Task: estimate the DFT-r2SCAN result for the La-Zn compound La13Zn2 (P-1, No. 2).
Answer: lattice constant a 6.663 angstrom, b 8.812 angstrom and c-axis length 9.658 angstrom

Task: estimate the EV93 result for yttrium zinc germanide (Y2Zn6Ge3) (P31m, No. 157).
Answer: electronic density of states near the Fermi level (within about 0.4 eV) 0.179 states/eV per atom

Task: estimate the HISS result for the (100) surface plane of Fe-Pd-Cu compound FePd2Cu (I4/mmm, No. 139) (film 7.8 angstroms in thickness).
Answer: theoretical band-gap energy 0.0 eV

Task: estimate the MS0 result for the (10-10) surface of CaIrSn (P-62m) (6.2 Å film).
Answer: vacuum work function 3.1 eV

Task: estimate the r2SCAN+D3(BJ) result for Bi4Se3S5 (Cm).
Answer: formation enthalpy -0.4 eV/atom

Task: estimate the DFT-PBEsol result for a (100) film of AgZnVO4 (about 8 Å thick, with S for the outermost O).
Answer: mean nearest-neighbour distance 1.900 angstrom, thickness excluding van der Waals radii 8.116 angstrom and nearest-neighbour separation between a substitutional atom and the host film 2.122 angstrom

When NaO2 (Pnnm) is measured, the volume is 13.53 Å³/atom (diffraction).
Task: estimate the MACE-MPA-0 (machine-learned potential) result for pyrite sodium superoxide.
Answer: cell volume per atom 14 Å³ per atom

Q: What does DFT-PBEsol give for Si substituting for Ni (site 2 of 2) in CaNi4O8 (R-3m) (1 in 8)?
A: The electronic density of states near the Fermi level (within about 0.4 eV) is 0.547 states/eV per atom, the spin polarization near E_F is 42.26 %, the net spin magnetisation per cell is 3.77 μB and the highest spin moment of any atom is 1.199 μB.

Task: estimate the r2SCAN-L result for the (10-10) surface of PdAg3 (P63/mmc) (9.8 Å film) (remark: doubtful).
Answer: electronic density of states near the Fermi level (within about 0.2 eV) 0.338 states/eV per atom

Q: What does DFT-HSE06 give for the point defect P(Se) in hafnium iron selenide (Hf6FeSe2) (P31m, No. 157) (1 out of 6)?
A: The electronic density of states near the Fermi level (within about 0.4 eV) is 0.404 states/eV per atom.

Task: estimate the DFT-r2SCAN result for the (0001) surface of CaZrO3 (R-3) (10.1 Å film).
Answer: VBM depth below vacuum 4.4 eV

Experiment gives NdSF (P4/nmm) an optical gap of 2.6 eV (tetragonal, PbFCl type, diffuse reflectance).
Task: estimate the HSE12s result for NdSF (P4/nmm, No. 129).
Answer: theoretical band-gap energy 2.1 eV

Q: What does sX-LDA give for a (110)-oriented film of Ga2NP (thickness ≈ 9 Å, indices referred to the ordered cell, Sb substituted for the outermost P)?
A: The VBM depth below vacuum is 5.7 eV.

Q: What does DFT-r2SCAN give for Sr2PdAg (Fm-3m)?
A: The lattice constant a is 7.591 angstrom, the density is 5.915 g cm⁻³, the mean nearest-neighbour distance is 3.287 angstrom and the shortest interatomic distance d_min is 3.287 angstrom.

Task: estimate the WC result for the point defect Mg(Si) in Si2CN4 (Pc, No. 7) (1 out of 8).
Answer: theoretical largest eigenvalue gap in the neighborhood of the Fermi level 4.109 eV and theoretical gap between the highest occupied and lowest unoccupied levels 0.017 eV

Q: What does r2SCAN+rVV10 give for Sc2Mn3Zn2Cd2 (Fmm2)?
A: The electronic density of states near the Fermi level (within about 0.4 eV) is 0.617 states/eV per atom and the mixing energy relative to Sc2Mn3Zn4 and Sc2Mn3Cd4 in the Fmmm structure is 111.0 meV atom⁻¹.

Task: estimate the HISS result for Sb substituting for Se in a sheet of MoSSe (1 in 12) (remark: doubtful).
Answer: EA 5.2 eV

Task: estimate the HSEsol result for the point defect V(Zn)⁰ (site 3 of 3) in Mg-Pd-Zn compound MgPd6Zn5 (Cmmm, No. 65) (36-atom supercell).
Answer: electronic density of states near the Fermi level (within about 0.4 eV) 0.188 states/eV per atom

Task: estimate the DFT-r2SCAN result for a (100)-oriented film of copper iron antimonide (CuFeSb) (around 8 angstroms thick, outermost copper swapped out for silver).
Answer: net spin moment 0.9 Bohr magnetons per atom

Q: What does HSEsol give for the (010) surface plane of scandium indium zinc selenide (ScInZnSe3) (P21/m, No. 11) (film 3.9 angstroms in thickness)?
A: The EA is 3.4 eV.

Q: What does PBEsol0 give for SrGe2Sb2 (C2/m, No. 12)?
A: The theoretical band-gap energy is 0.2 eV.

Measurements on bulk BiSeI (Pnma) find a band gap of 1.29 eV (powder, diffuse reflectance).
Task: estimate the HSE06@PBE result for a bismuth selenoiodide(010) slab (Pnma, No. 62) (film 4.2 angstroms in thickness).
Answer: theoretical band-gap energy 2.8 eV

Q: What does DFT-r2SCAN give for strontium bismuth zirconium oxide (SrBi2ZrO6) (R3, No. 146) (remark: doubtful: the cell is unstable against strain in DFT)?
A: The elastic constant C11 is 118.6 GPa, the elastic constant C12 is 110.4 GPa, the elastic constant C13 is 39.54 GPa, the elastic constant C33 is 85.96 GPa and the elastic constant C44 is 23.55 GPa.

Task: estimate the DFT-HSE06 result for the (100) surface plane of Sc-Ru-Al compound Sc2Ru3Al (Cmmm, No. 65) (film 10.8 angstroms in thickness).
Answer: electronic density of states near the Fermi level (within about 0.2 eV) 0.519 states/eV per atom